Computed values

We ran LDA on Sn5C4Ge (Imm2) and found that its cell volume per atom is 17.1 Å3/atom.
We ran PBEsol on copper scandium oxide (CuScO2) (R3m) and found that its cell volume per atom is 12.3 Å3/atom. As measured, CuScO2 (P63/mmc) has a volume of 12.78 Å³/atom (11 K, diffraction).
When Sm8FeCd3 (P6_3mc) is calculated with PBE, the formation energy is -0.15 eV atom⁻¹.
We ran LDA on Ti6AlInC2 (Pmma) and found that its calculated energy band gap is 0.00 eV.
When niobium mononitride (NbN) (Fm-3m) is calculated with revPBE, the ν_VRH is 0.311, the vL (polycrystal) is 7.603 km s⁻¹, the speed of sound (shear waves, polycrystal) is 3.983 km s⁻¹ and the elastic Debye temperature θD is 597.9 K. When it is measured, the Poisson's ratio is 0.26 (sound velocity) and the Debye temperature is 363 K (calorimetric, heat capacity). When NbN (hexagonal epsilon-NbN, P63/mmc) is measured, the longitudinal speed of sound is 8.77 km/s (ceramic, 300 K, ultrasonic interferometry) and the transverse speed of sound is 4.91 km/s (ceramic, 300 K, ultrasonic interferometry).
We ran HSE06 on In3AlN4 (R3m) and found that its calculated smallest valence-to-conduction band gap at the same k-point is 1.109 eV.
When Mg2CuO2Cl2 (I4/mmm) is calculated with TPSS (remark: doubtful: it includes the strain energy of another functional's geometry), the formation energy is -1.46 eV atom⁻¹.
We ran SevenNet-0+D3(BJ) (machine-learned potential) on 39R-silicon carbide (R3m) and found that its formation energy is -0.33 eV atom⁻¹. Measurements on SiC (phase not stated) find a formation enthalpy of -65.3 kJ/mol (298 K, marked uncertain).